Calculated properties

At the r2SCAN+D3(BJ) level, CsLi$_2$BiBr$_6$ (space group R-3) (remark: without LO-TO splitting) shows a highest Γ-point phonon frequency of 254 1/cm.
At the DFT (r2SCAN) level, ordered MgS$_{0.4}$Te$_{0.6}$ (space group I-4m2) (remark: without LO-TO splitting) shows a highest Γ-point phonon frequency of 329 1/cm.
At the hybrid DFT (HSE06) level, TiNb$_2$Mo$_3$ (space group Cmmm) (remark: without LO-TO splitting) shows a highest Γ-point phonon frequency of 268 1/cm.
At the CHGNet 0.3.0 (machine-learned potential) level, CuInSSe (space group I2$_1$2$_1$2$_1$) (-2.25% strain applied along the [001] axis) (remark: without LO-TO splitting) shows a highest Γ-point phonon frequency of 227 1/cm.
According to DFT-PBEsol, ordered Cd$_{0.5}$Zn$_{0.5}$Te (space group R3m) (remark: without LO-TO splitting) has a highest Γ-point phonon frequency of 178 1/cm.
According to DFT-PBEsol, Mo2Rh (space group Fd-3m) (remark: without LO-TO splitting) has a highest Γ-point phonon frequency of 289 1/cm.
According to DFT-PBEsol, Ag$_3$TiRh$_4$ (space group P4/mmm) (remark: without LO-TO splitting) has a highest Γ-point phonon frequency of 226 1/cm.
According to DFT-PBEsol, rock-salt GaN (space group Fm-3m) (+4.5% biaxial strain in the (110) plane, other dimensions held) (remark: without LO-TO splitting) has a highest Γ-point phonon frequency of 160 1/cm. Experiment gives unstrained GaN (F-43m) a highest zone-centre phonon of 552 cm⁻¹.
At the MACE-MPA-0 (machine-learned potential) level, Sn6Si3Ge (space group R3m) (remark: without LO-TO splitting) shows a highest Γ-point phonon frequency of 300 1/cm.
At the DFT (r2SCAN) level, MgLaNi$_2$P$_2$ (space group P-3m1) (remark: without LO-TO splitting) shows a highest Γ-point phonon frequency of 311 1/cm.
At the PET-OMat-S (machine-learned potential) level, Mg4NiTl (space group I422) (remark: without LO-TO splitting) shows a highest Γ-point phonon frequency of 259 1/cm.
According to DFT (r2SCAN), PdIn (space group Pm-3m) (+0.75% uniaxial strain along [111]) (remark: without LO-TO splitting) has a highest Γ-point phonon frequency of 142 1/cm.